First-principles data

formula, system, experimental value, functional, volume [Å³ per atom]
hexagonal boron nitride, uniaxial [11̄00] strain of -2.4%, unstrained BN (P63/mmc): volume = 9.04 Å³/atom (diffraction), r2SCAN+rVV10, 8.7